{"formula": "pyrite PdSe2", "case": "(0 0 1) slab, 12.2 Å slab", "xc": "LDA", "work function [eV]": 5.09, "observed": "PdSe2 (puckered pentagonal layered, Pbca): work function 4.88 eV (film, 20 layers, Kelvin probe force microscopy)"}
{"formula": "Br2N2NbSc", "case": "N-site C (C(N)) (site 2 of 2) in a sheet, 25% C substitution", "xc": "PBEsol", "remark": "doubtful", "work function [eV]": 6.84}